First-principles data

Formula  Symmetry  System  observed  Functional  Result
ZnCN<sub>2</sub>  P6<sub>3</sub>/mmc, #194  -  -  PET-MAD-S 1.6 (machine-learned potential)  shear modulus (Hill average) 36.61 GPa; Young's modulus (Hill average) 99.65 GPa; elastic constant C11 151.6 GPa; elastic constant C12 70.96 GPa; elastic constant C13 84.59 GPa; elastic constant C33 383.0 GPa
MgZnSe2  I-42d  -  -  SevenNet-0 (machine-learned potential)  energy of formation -0.98 eV per atom
Al5PSb4  I-4  -  -  PBEsol  hole mass (harmonic mean over directions) 0.231 m_e; shear modulus (Hill average) 31.37 GPa; Young's modulus (Hill average) 79.97 GPa; elastic constant C11 94.73 GPa; elastic constant C12 38.04 GPa
Na<sub>4</sub>MgSi<sub>2</sub>Se<sub>6</sub>  C2, #5  [100] axis strained uniaxially by -3%  unstrained Na4MgSi2Se6 (monoclinic, C2): band gap 2.85 eV  B1WC  calculated band gap 3.71 eV
Ba<sub>2</sub>HfSe<sub>4</sub>  P2<sub>1</sub>/m, #11  shear strain of +2.25% between the [100] and [010] directions  -  LDA  calculated smallest direct gap 2.202 eV
Cd<sub>7</sub>BeS<sub>6</sub>Se<sub>2</sub>  P3m1, #156  +2% biaxial strain parallel to (11-20)  -  HSE06  strain normal to the (11-20) plane -2.121 %
Ca<sub>2</sub>CrSbO<sub>6</sub>  C2/m, #12  ↑↑↓ spin order  Ca2CrSbO6 (P21/c): ordered moment 2.564 μB (for Cr, 2 K, neutron powder diffraction)  WC  largest spin moment on one atom 2.579 μB; energy relative to the parallel start 10.57 meV per Cr atom
KCdCrBr<sub>6</sub>  P312, #149  -1% biaxial strain parallel to (0001)  -  PBEsol  volume 31.9 Å³ per atom
TiRhCoGe  R3m, #160  +0.8% biaxial strain parallel to (0001)  -  r²SCAN  calculated band gap 0.48 eV
As<sub>2</sub>Se<sub>3</sub>  C2/m, #12  at 4.5 GPa  As2Se3 (phase not stated) at ambient pressure: smallest direct gap 2.0 eV (single crystal, 300 K, optical absorption)  B3LYP  calculated smallest direct gap 1.368 eV
In<sub>3</sub>BNAs<sub>3</sub>  Cm, #8  -  -  r²SCAN  energy of formation -0.01 eV per atom
Y<sub>2</sub>Ni<sub>2</sub>Ga<sub>3</sub>  C2/m, #12  -  -  r²SCAN  lattice constant a 10.11 Å; lattice constant b 4.006 Å; lattice constant c 6.773 Å; density 6.848 g/cm³; mean distance to the nearest neighbour 2.558 Å; β of the conventional cell 116.9 °